Calculated properties

Calculations on a freestanding sheet of C (+2% uniaxial strain in its plane, at right angles to a shortest lattice vector) with LAK yield a minimum optical phonon frequency ω$_{min}$ at the Γ point (imaginary modes negative) of 881.9 cm⁻¹.
Calculations on trigonal PdReSe$_4$ in P3m1 (at 0.5 GPa) with DFT (LDA) yield a DOS within ~0.2 eV of E$_F$ of 0.734 states/eV per atom, a spin polarization P close to the Fermi level of 49.45 % and a max. atomic spin moment m$_s$ of 0.702 μ_B.
Calculations on NiSi2 in Fm-3m (-3% uniaxial strain along [001], other dimensions held) with DFT (r2SCAN) yield a minimum optical phonon frequency ω$_{min}$ at the Γ point (imaginary modes negative) of 335.7 cm⁻¹.
With DFT-PBE, we obtain for monoclinic CoPd$_3$GeSi$_3$ in Pm (+1% biaxial strain in the (001) plane) an atomic volume of 14.8 A^3/atom.
Calculations on tetragonal EuMnCoAs$_2$ in I-4m2 with DFT-PBEsol yield a max. atomic spin moment m$_s$ of 6.670 μ_B.
Calculations on orthorhombic Pb$_2$ZrTiO$_6$ in Pmm2 with DFT-PBEsol yield a lattice parameter a of 4.012 Å, a b of 7.940 Å, a lattice parameter c of 4.264 Å, a D$_{calc}$ of 7.939 g/cm3, an avg. NN distance r$_{NN}$ of 2.036 Å and a shortest Zr–neighbor distance in the first coordination shell of 1.969 Å.
Calculations on rhombohedral YAlN$_2$ in R-3m with MACE-MPA-0 (machine-learned potential) (remark: without LO-TO splitting) yield an ω$_{max}$(Γ) of 653 cm⁻¹.
Calculations on Mn2SeTe in P-6m2 with MACE-MPA-0 (machine-learned potential) yield a Voigt–Reuss–Hill shear modulus of 24.02 GPa, a VRH Young's modulus of 61.28 GPa, a Poisson's ratio (Hill) of 0.276, a polycrystalline longitudinal elastic wave velocity v$_l$ of 3.585 km/s, a transverse acoustic velocity v$_T$ in polycrystalline form of 1.996 km/s and a Debye temperature (elastic) of 236.9 K.
Calculations on cubic CuRuMoNi in F-43m with DFT-PBEsol yield a ΔE$_f$ of 0.17 eV atom⁻¹.
In experiments on AgI (P63mc), the band gap is 2.8 eV. Calculations on AgI in Fm-3m with HSE06@PBE yield a computed minimum direct band gap of 3.274 eV.
With PW91, we obtain for monoclinic Ir$_2$PtNiSi$_4$ in Pm (-1.2% biaxial strain in the (100) plane) a DOS within ~0.2 eV of E$_F$ of 0.229 states/eV per atom.
Calculations on orthorhombic HfTi$_3$O$_8$ in Immm (+3.6% biaxial strain in the (001) plane, other dimensions held) with DFT-PBE (remark: doubtful) yield an electron band mass of 1.16 m_e.
Calculations on orthorhombic SnSiO$_4$ in Cmmm (+3% shear strain between [010] and [100]) with PBE0@PBE yield a computed energy band gap of 4.76 eV.
With DFT-PBE, we obtain for monoclinic Mg$_3$In$_2$GeO$_8$ in Cm (remark: doubtful: it includes the strain energy of another functional's geometry) a ΔE$_f$ of -2.05 eV atom⁻¹.
Calculations on monoclinic LiYO$_2$ in P2$_1$/c (+2.4% biaxial strain in the (001) plane) with HSE06@PBE yield a computed minimum direct band gap of 5.588 eV.
With DFT (r2SCAN), we obtain for TaNb2WRu2 in P4mm (-0.75% biaxial strain in the (110) plane) a lattice parameter a of 3.191 Å, a lattice parameter c of 9.453 Å, a D$_{calc}$ of 12.99 g/cm3, an avg. NN distance r$_{NN}$ of 2.720 Å, a shortest Ru–neighbor distance in the first coordination shell of 2.700 Å and a maximum distance from Ru to its first-shell neighbors of 3.203 Å.
Calculations on trigonal In$_2$GaSb$_3$ in P3m1 (-2% uniaxial strain along [0001]) with DFT-PBE yield a computed energy band gap of 0.00 eV.
With DFT-PBEsol, we obtain for orthorhombic ScVSiGe in Pmc2$_1$ (-2.4% biaxial strain in the (100) plane, other dimensions held) an avg. NN distance r$_{NN}$ of 2.483 Å, a shortest Sc–neighbor distance in the first coordination shell of 2.530 Å and a maximum distance from Sc to its first-shell neighbors of 2.782 Å.
Calculations on TaSn2Se6 in P-3m1 (+1% biaxial strain in the (0001) plane) with PBE+D3(BJ) yield a lattice parameter a of 3.746 Å, a lattice parameter c of 18.07 Å, a D$_{calc}$ of 6.744 g/cm3, an avg. NN distance r$_{NN}$ of 2.688 Å, a shortest Se–neighbor distance in the first coordination shell of 2.653 Å and a maximum distance from Se to its first-shell neighbors of 2.707 Å.
With WC, we obtain for monoclinic Ag$_2$Si$_2$O$_5$ in P2 an electron band mass of 0.58 m_e.
Calculations on cubic LiAlPtSn in F-43m with DFT (LDA) yield a minimum optical phonon frequency ω$_{min}$ at the Γ point (imaginary modes negative) of 124.7 cm⁻¹.
With EDIP (force field), we obtain for 14H-SiC (+0.75% biaxial strain in the (10-10) plane) a strain energy E$_s$ of 1.769 meV per atom and an average in-plane stress (tensile positive) of 3.615 GPa.
Calculations on Zr2Ti2CN3 in R3m with PET-OMAD-S (machine-learned potential) yield a ΔE$_f$ of -1.69 eV atom⁻¹.
Calculations on cubic MgZrAgTl in F-43m with DFT (r2SCAN) yield a minimum optical phonon frequency ω$_{min}$ at the Γ point (imaginary modes negative) of 86.45 cm⁻¹.